First-principles data

* lead fluoride (space group Fm-3m): r²SCAN0 elastic constant C33 117 GPa, elastic constant C44 24.9 GPa, elastic constant C66 24.9 GPa; vs lab value: C44 = 24.54 GPa (fluorite, single crystal)
* orthorhombic cesium lead bromide: MS2 elastic constant C33 21.3 GPa, elastic constant C44 5.7 GPa, elastic constant C66 6.6 GPa
* rutile GeO2 (space group P42/mnm): r²SCAN+D4 elastic constant C33 593 GPa, elastic constant C44 161 GPa, elastic constant C66 268 GPa; vs lab value: C33 = 599.4 GPa (rutile structure, 298 K), C44 = 161.5 GPa (single crystal, ultrasonics), C66 = 258.4 GPa (single crystal, ultrasonics)
* hexagonal chromium monohydride (space group P63/mmc): r²SCAN+D3 elastic constant C33 214 GPa, elastic constant C44 118 GPa, elastic constant C66 108 GPa